Highest zone-center phonon (calculated without LO-TO splitting), by material and method

double perovskite Pr2NiMnO6. Calculations give 653 cm⁻¹ with r²SCAN+U. Experiment gives 657 cm⁻¹ (Raman).

3C-SiC. Calculations give 810 cm⁻¹ with DFT-HSE06, 802.6 cm⁻¹ with r²SCAN+D4 and 775.2 cm⁻¹ with DFT-PBE. In the lab it is 797.5 cm⁻¹ (3C (zinc blende), 292 K, FTIR reflectance).

GeV4S8 (F-43m). Calculations give 415 cm⁻¹ with r²SCAN+U and 432 cm⁻¹ with DFT-r2SCAN. Experiment gives 455 cm⁻¹ (at 100 K, by infrared reflectivity, on a single crystal).

Cu2CdSnTe4 (I-42m). Calculations give 188 cm⁻¹ with DFT (LDA), 186.5 cm⁻¹ with DFT-r2SCAN and 184.3 cm⁻¹ with DFT-PBEsol. Experiment gives 196 cm⁻¹ (powder, Raman).

aragonite (CaCO3). Calculations give 1571 cm⁻¹ with DFT-PBEsol and 1590 cm⁻¹ with DFT-r2SCAN. Experiment gives 1575 cm⁻¹ (298 K, Raman spectroscopy).

monazite-type CePO4. Calculations give 1087 cm⁻¹ with r²SCAN+U. In the lab it is 1091 cm⁻¹ (monoclinic (monazite type), powder, infrared spectroscopy).

B1 CaSe. Calculations give 179.8 cm⁻¹ with DFT-r2SCAN, 191.9 cm⁻¹ with DFT (LDA) and 177 cm⁻¹ with PBE0. In the lab it is 168 cm⁻¹ (single crystal, infrared reflection).

Bi12SiO20 (I23). Calculations give 838 cm⁻¹ with DFT-HSE06, 848 cm⁻¹ with r²SCANh and 835 cm⁻¹ with DFT-r2SCAN. In the lab it is 827 cm⁻¹ (single crystal, low-temperature Raman scattering).

As2Te3 (C2/m). Calculations give 202.6 cm⁻¹ with r²SCAN+rVV10, 190.2 cm⁻¹ with PBE+D3(BJ) and 193.5 cm⁻¹ with PET-OMAD-S+D3(BJ) (machine-learned potential). Experiment gives 200 cm⁻¹ (alpha, monoclinic, powder, 300 K, Raman spectroscopy).

C11b MoSi2. Calculations give 437 cm⁻¹ with DFT-PBEsol, 441 cm⁻¹ with DFT-r2SCAN and 423.7 cm⁻¹ with DFT-PBE. Experiment gives 440 cm⁻¹ (Raman scattering).

OsO2 (P42/mnm). Calculations give 741 cm⁻¹ with DFT-PBEsol, 726.7 cm⁻¹ with DFT-r2SCAN and 771.5 cm⁻¹ with DFT (LDA). In the lab it is 725 cm⁻¹ (single crystal, 295 K, Raman), 726 cm⁻¹ (single crystal, polarized Raman) and 727 cm⁻¹ (rutile, B2g, highest of Raman-active modes only, Raman scattering).

cubic double perovskite Ba2YNbO6. Calculations give 808.2 cm⁻¹ with DFT-r2SCAN, 775.9 cm⁻¹ with DFT-PBE and 805.4 cm⁻¹ with DFT-PBEsol. Measurements give 806 cm⁻¹ (powder, Raman).